Calculated properties

| formula | symmetry | system | functional | remark | result | measured |
|---|---|---|---|---|---|---|
| CaN₆ | Fddd, #70 | substitutional selenium impurity at the nitrogen site (Se(N)) (2-fold site), 1 in 36 | DD-r2SCANH | - | calculated largest energy gap near the Fermi level 3.849 eV; calculated HOMO-LUMO gap 3.849 eV; total spin magnetic moment of the cell 1 Bohr magnetons; maximum spin magnetic moment on a single atom 0.381 Bohr magnetons | - |
| Ag2ZnSnS4 | I-42m | Lu substituting for Ag, 1 in 8 | DFT (PBEsol) | doubtful | calculated largest energy gap near the Fermi level 0.305 eV | - |
| GaSnTlF₆ | P3, #143 | substitutional lead impurity at the tin site (Pb(Sn)), 1 in 6 | hybrid DFT (HSE06) | - | calculated largest energy gap near the Fermi level 5.470 eV; calculated HOMO-LUMO gap 5.470 eV | - |
| TaNbO5 | Pm | - | revTPSS | - | calculated largest energy gap near the Fermi level 1.906 eV; calculated HOMO-LUMO gap 1.906 eV | - |
| rhombohedral KNbO3 | R3m | V substituting for Nb, 25% V | PBE0 | - | calculated largest energy gap near the Fermi level 4.610 eV; calculated HOMO-LUMO gap 4.610 eV | - |
| Rb3KAu2Sb2 | Pm, No. 6 | neutral antisite Rb on the K sublattice, supercell size: 32 atoms | DFT (PBEsol) | - | calculated largest energy gap near the Fermi level 0.988 eV; calculated HOMO-LUMO gap 0.988 eV | - |
| tetragonal PdO | - | - | hybrid DFT (HSE06) | - | calculated largest energy gap near the Fermi level 0.893 eV; calculated HOMO-LUMO gap 0.893 eV | band gap = 1.0 eV |
| Co2TiO4 | Imma | Ta substituting for Ti, 1 in 4 | HSE12s | not the ground state; doubtful | calculated largest energy gap near the Fermi level 1.490 eV; calculated HOMO-LUMO gap 0.935 eV; total spin magnetic moment of the cell 23 Bohr magnetons; maximum spin magnetic moment on a single atom 2.751 Bohr magnetons | - |
| InYFr₂I₆ | Fm3̄m, #225 | - | DFT (PBEsol) | - | calculated largest energy gap near the Fermi level 2.185 eV; calculated HOMO-LUMO gap 2.185 eV | - |
| HfSn2Se6 | - | sheet | DFT-LDA | - | calculated largest energy gap near the Fermi level 0.263 eV; calculated HOMO-LUMO gap 0.263 eV | - |
| CsLi2Sb | Pmmn | - | DFT (r2SCAN) | - | calculated largest energy gap near the Fermi level 1.224 eV; calculated HOMO-LUMO gap 1.224 eV | - |
| NbSi₂₆C₂₇ | F4̄3m, #216 | - | r2SCAN0 | - | calculated largest energy gap near the Fermi level 2.632 eV; calculated HOMO-LUMO gap 0.000 eV | - |
| HgCd₂S₃ | P1, #1 | substitutional copper impurity at the mercury site (Cu(Hg)), 1 in 6 | HISS | doubtful | calculated largest energy gap near the Fermi level 0.984 eV; calculated HOMO-LUMO gap 0.984 eV | - |
| VAgSrO₄ | P2₁/m, #11 | - | rMS-RPBEl | - | calculated largest energy gap near the Fermi level 2.659 eV; calculated HOMO-LUMO gap 2.659 eV | - |
| Ga₂Te₅ | I4/m, #87 | substitutional cobalt impurity at the tellurium site (Co(Te)) (4-fold site), 1 in 20 | hybrid DFT (HSE06) | - | calculated largest energy gap near the Fermi level 1.256 eV; calculated HOMO-LUMO gap 1.256 eV; total spin magnetic moment of the cell 1 Bohr magnetons; maximum spin magnetic moment on a single atom 1.421 Bohr magnetons | Ga2Te5 (I4/m): smallest direct gap = 1.36 eV (film, optical absorption corrected for scattering) |
| Cs3SO4F | P-43m | Se substituting for F, 1 in 4 | CAM-B3LYP | - | calculated largest energy gap near the Fermi level 4.021 eV; calculated HOMO-LUMO gap 1.876 eV; total spin magnetic moment of the cell 1 Bohr magnetons | - |
| CrRbO₃Cl | P2₁/c, #14 | neutral interstitial lithium atom (Liᵢ), 24-atom cell | DFT (PBEsol) | - | calculated largest energy gap near the Fermi level 2.527 eV; calculated HOMO-LUMO gap 0.000 eV | - |
| CrCu₂Se₄ | P4̄2m, #111 | substitutional vanadium impurity at the chromium site, 1 in 4 | hybrid DFT (HSE06) | - | calculated largest energy gap near the Fermi level 0.801 eV; calculated HOMO-LUMO gap 0.000 eV | - |
| MgLiH₃ | R3̄, #148 | substitutional cadmium impurity at the lithium site (Cd(Li)), 1 in 8 | DFT (PBEsol) | - | calculated largest energy gap near the Fermi level 2.551 eV; calculated HOMO-LUMO gap 0.000 eV | - |
| orthorhombic AgCNS | Pnnm, #58 | substitutional cobalt impurity at the silver site (Co(Ag)), 1 in 8 | GW (G0W0 from r2SCAN) | - | calculated largest energy gap near the Fermi level 1.645 eV; calculated HOMO-LUMO gap 1.645 eV | AgCNS (C2/c): band gap = 3.4 eV (powder, nanostructure, diffuse reflectance) |
| MgCa₂S₃ | P3̄m1, #164 | - | DD-r2SCANH | - | calculated largest energy gap near the Fermi level 4.305 eV; calculated HOMO-LUMO gap 4.305 eV | - |
| Cd3Hg3SeTe5 | Pmm2 | neutral Se-on-Hg antisite (site 2 of 3), 24-atom cell | DFT (PBEsol) | - | calculated largest energy gap near the Fermi level 0.376 eV; calculated HOMO-LUMO gap 0.376 eV | - |
| GaRuSr₄O₈ | Cmmm, #65 | - | HISS | not the ground state | calculated largest energy gap near the Fermi level 3.270 eV; calculated HOMO-LUMO gap 3.270 eV; maximum spin magnetic moment on a single atom 1.884 Bohr magnetons | - |
| GaIn₃P₂As₂ | P4̄m2, #115 | - | hybrid DFT (HSE06) | - | calculated largest energy gap near the Fermi level 0.968 eV; calculated HOMO-LUMO gap 0.968 eV | - |